DFT results

Task: estimate the DFT-r2SCAN result for magnesium cadmium zinc selenide (Mg2CdZn2Se5) [No. 119].
Answer: volume 25.3 Å³/atom

Q: What does DFT-r2SCAN give for Sc4SnSe3 [Cmmm] (-1.5% biaxial strain in the (010) plane)?
A: The volume is 21.2 Å³/atom.

Q: What does r2SCAN+D3(BJ) give for orpiment (As2S3) [No. 14]?
A: The volume is 23.5 Å³/atom.
Measurements on As2S3 (P21/c) find a volume of 23.38 Å³/atom (diffraction).

Q: What does MS-B86bl give for Sc2CoGa [P4/mmm]?
A: The volume is 17.6 Å³/atom.

Task: estimate the SevenNet-0 (machine-learned potential) result for lanthanum scandium oxide (LaSc2O4) [No. 63].
Answer: volume 12.9 Å³/atom

Task: estimate the DFT-r2SCAN result for Cu2ZnGeS2Te2 [No. 5] (biaxially strained by +1.2% in the (001) plane).
Answer: volume 22.8 Å³/atom

Task: estimate the rev-vdW-DF2 result for SbNO2F6 [Cmmm].
Answer: volume 13.5 Å³/atom

Q: What does DFT-r2SCAN give for γ-Ba4Ta2O9 [No. 176] (-1.2% axial strain in the [1-100] direction)?
A: The volume is 17.7 Å³/atom.
Experimentally, unstrained Ba4Ta2O9 (P63/m) has a volume of 17.83 Å³/atom (diffraction).

Task: estimate the DFT-HSE06 result for H8N2ClF [No. 216] (5 GPa).
Answer: volume 7.1 Å³/atom

Task: estimate the DFT-PBEsol result for Pb3Sn3S2Te4 [P4mm].
Answer: volume 30.0 Å³/atom

Q: What does DFT-r2SCAN give for BaBiF6 [R-3m] (at 2 GPa)?
A: The volume is 15.7 Å³/atom.

Q: What does DFT-r2SCAN give for Tl2VSCl5 [No. 107] (biaxially strained by +2% in the (001) plane)?
A: The volume is 25.8 Å³/atom.

Task: estimate the DFT-PBEsol result for lithium zinc aluminum oxide (LiZn2AlO4) [No. 121].
Answer: volume 10.9 Å³/atom

Task: estimate the DFT-HSE06 result for RuAl2 intermetallic [No. 139] (+1% axial strain in the [001] direction).
Answer: volume 13.7 Å³/atom

Task: estimate the r2SCAN+SOC result for barium niobium phosphide (BaNbP2) [No. 166].
Answer: volume 22.6 Å³/atom

Task: estimate the DFT-PBEsol result for CsH5P2O8 [No. 2] (biaxially strained by +3% in the (100) plane).
Answer: volume 12.6 Å³/atom
Measurements on unstrained CsH5P2O8 (P-1) find a volume of 12.22 Å³/atom (diffraction).

Q: What does r2SCAN+rVV10+SOC give for Si4H8N2S2 [No. 15]?
A: The volume is 13.8 Å³/atom.

Q: What does r2SCAN+SOC give for Au3Pd intermetallic [No. 139]?
A: The volume is 16.7 Å³/atom.

Task: estimate the DFT-PBEsol result for strontium ruthenium rhodium oxide (Sr8RuRhO12) [No. 148].
Answer: volume 14.5 Å³/atom

Task: estimate the DFT-r2SCAN result for FePtPd14 intermetallic [No. 38].
Answer: volume 14.9 Å³/atom

Task: estimate the PET-MAD-S 1.6 (machine-learned potential) result for Ti7W5 intermetallic [No. 65] (biaxially strained by +1.5% in the (001) plane).
Answer: volume 16.7 Å³/atom

Q: What does DFT-PBEsol give for Hf2Mo3 intermetallic [No. 166]?
A: The volume is 17.2 Å³/atom.

Q: What does MACE-MPA-0 (machine-learned potential) give for strontium silver germanide (SrAg4Ge3) [No. 123]?
A: The volume is 21.5 Å³/atom.

Task: estimate the DFT-r2SCAN result for NbMoCr2N2 [P4mm].
Answer: volume 10.8 Å³/atom